Simulation summary

Q: What does r2SCAN-L give for GaPt2SrTi (I-4m2, No. 119) (-1.5% isotropic strain within the (001) plane)?
A: The volume is 20.1 A^3/atom.

Q: What does r2SCAN+SOC give for Hf4PdPt (P4/mmm, No. 123)?
A: The N(E) within ~0.2 eV of EF is 0.540 states/eV per atom.

Q: What does HSE06+D3(BJ) give for Br3Ti (R-3, No. 148)?
A: The largest atomic spin magnetic moment is 0.910 μB.

Q: What does PBEsol+SOC give for S3SeSnZr (Cm, No. 8)?
A: The N(E) within ~0.2 eV of EF is 0.154 states/eV per atom.

Task: estimate the PET-OMat-S (machine-learned potential) result for CuOSY (P4/nmm, No. 129).
Answer: bulk modulus K 92 GPa

Q: What does PET-OMat-S (machine-learned potential) give for MoNi2Ru2 (I4mm, No. 107)?
A: The C44 is 157.2 GPa, the Poisson's ratio (Voigt–Reuss–Hill average) is 0.324, the aggregate compressional wave velocity VP is 5.842 km/s, the speed of sound (shear waves, polycrystal) is 2.982 km/s and the Debye characteristic temperature from elastic data is 422.6 K.

Q: What does EAM (force field) give for CuMo3 (Cmmm, No. 65)?
A: The volume is 15.2 A^3/atom.

Q: What does HSE06 give for CoPd2RuSi2 (P-4m2, No. 115) (remark: doubtful)?
A: The volume is 13.7 A^3/atom.

Task: estimate the MS-PBEl result for AlCW4 (I422, No. 97) (remark: doubtful: the cell and its end members may not have kept one structure).
Answer: mixing energy relative to W2Al and W2C in the I4/mcm structure 172.0 meV per atom

Task: estimate the LDA result for Al2B6Mg (R-3m, No. 166).
Answer: enthalpy of formation -0.14 eV atom⁻¹

Q: What does PBEsol give for ordered Ba0.75Ca0.25S (Cmmm, No. 65)?
A: The bulk modulus K is 49 GPa.

Task: estimate the HISS result for AlCaCl4F2In (C2, No. 5) (remark: doubtful).
Answer: electron effective mass 1.68 m_0

Task: estimate the HSE06 result for Ta2Mo2CN (P-3m1).
Answer: calculated band-gap energy 0.00 eV

Q: What does PBEsol give for hexagonal close-packed Pd?
A: The phonon resistivity ρph perpendicular to c at room temperature is 13.87 μΩ·cm, the phonon resistivity ρph parallel to c at room temperature is 14.24 μΩ·cm, the e-ph coupling constant is 0.568 and the electronic mean free path ℓ at room temperature is 4.135 nm.
Experiment gives Pd (Fm-3m) a resistivity of 10.8 μΩ cm (bulk value) and a resistivity of 10.54 μΩ cm (293 K).

Q: What does MACE-MPA-0 (machine-learned potential) give for cubic F3KZn (under 15 GPa pressure)?
A: The volume is 12.1 A^3/atom.
When F3KZn (Pm-3m) at ambient pressure is measured, the volume is 13.29 Å³/atom (diffraction).

Q: What does PBEsol give for AuBaSi (Pmma, No. 51)?
A: The lowest q = 0 optical phonon frequency ν_opt (minus sign if imaginary) is 50.09 cm⁻¹, the e-ph coupling constant is 0.424 and the electronic mean free path ℓ at room temperature is 7.359 nm.

Q: What does MACE-MPA-0 (machine-learned potential) give for Ag5Cd (F-43m, No. 216) (remark: without LO-TO splitting)?
A: The top zone-centre optical mode is 236 cm⁻¹.

Q: What does HSEsol give for MoCoRh5Pb (Pmmm)?
A: The volume is 13.9 A^3/atom.

Q: What does HSE06 give for ordered YTe0.5Se0.5 (R3m, No. 160) (uniaxial strain ε = -0.75% along [11-20])?
A: The volume is 26.1 A^3/atom.

Task: estimate the PBEsol result for hexagonal-diamond Ge (+2.4% isotropic strain within the (11-20) plane).
Answer: energy relative to the unstrained structure 12.35 meV per atom and average in-plane stress (tensile positive) 3.473 GPa

Q: What does rVV10 give for I2Lu2Pb (R-3m, No. 166)?
A: The N(E) within ~0.2 eV of EF is 0.142 states/eV per atom, the Voigt–Reuss–Hill shear modulus is 14.41 GPa, the Hill Young's modulus EH is 36.59 GPa, the C11 is 56.65 GPa, the C12 is 18.23 GPa and the C13 is 14.51 GPa.

Task: estimate the LDA result for AlPtZn2 (Pmmn, No. 59).
Answer: N(E) within ~0.2 eV of EF 0.277 states/eV per atom

Task: estimate the PBEsol on HSE06 bands + SOC result for Ga2BAs3 (I-4m2).
Answer: spherically averaged electron mobility μn (300 K) 208.6 cm² V⁻¹ s⁻¹, 300 K electron mobility parallel to the basal plane 299.1 cm² V⁻¹ s⁻¹, electron mobility (∥ c, 300 K) 27.66 cm² V⁻¹ s⁻¹, electron mobility at room temperature averaged over directions in the strained plane 299.1 cm² V⁻¹ s⁻¹, electron mobility μ⊥ (perpendicular to the strained plane, T = 300 K) 27.66 cm² V⁻¹ s⁻¹ and orientation-averaged mobility of holes at room temperature 1192 cm² V⁻¹ s⁻¹

Q: What does DD-RSH-CAM give for Cl2Sn (C2/m, No. 12) (+2.4% isotropic strain within the (100) plane)?
A: The calculated band-gap energy is 3.24 eV.
Experiment gives unstrained Cl2Sn (Pnma) a band gap of 3.9 eV (300 K, diffuse reflectance).

Q: What does LDA give for HfS4Se2V2 (P-3m1, No. 164) (constrained to the HfZr2S4Se2 lattice)?
A: The calculated band-gap energy is 0.00 eV.

Q: What does r²SCAN give for InPd (P6/mmm, No. 191)?
A: The theoretical density is 9.044 g/cm^3, the average nearest-neighbour interatomic distance is 2.769 Å, the cell parameter a is 5.607 Å, the c lattice constant is 4.476 Å and the average Pd-site bond length (10 nearest neighbors) is 2.787 Å.

Q: What does SevenNet-l3i5 (machine-learned potential) give for AlCu2Mg8Zn (P422, No. 89) (uniaxial strain ε = -1% along [001]) (remark: without LO-TO splitting)?
A: The top zone-centre optical mode is 300 cm⁻¹.

Q: What does PBEsol+DMFT give for anti-NiAs-type NNb (uniaxial strain ε = -1.6% along [0001])?
A: The largest paramagnetic-state d-shell local moment at long times is 0.058 μB, the instantaneous d-shell moment (maximum over sites) is 1.566 μB and the quasiparticle mass renormalization is 1.074.

Task: estimate the LDA result for Ga2CS (I-42d) (-3.6% biaxial strain in the (100) plane).
Answer: calculated minimum direct band gap 1.352 eV

Task: estimate the SevenNet-0 (machine-learned potential) result for Au5Mo (Cmmm, No. 65) (remark: not the ground state).
Answer: enthalpy of formation 0.16 eV atom⁻¹

Task: estimate the HSE06 result for Al3B2Sb5 (R3m).
Answer: calculated minimum direct band gap 0.265 eV

Task: estimate the PET-OMAD-S (machine-learned potential) result for HfMoN2 (Pmma, No. 51) (remark: without LO-TO splitting).
Answer: top zone-centre optical mode 655 cm⁻¹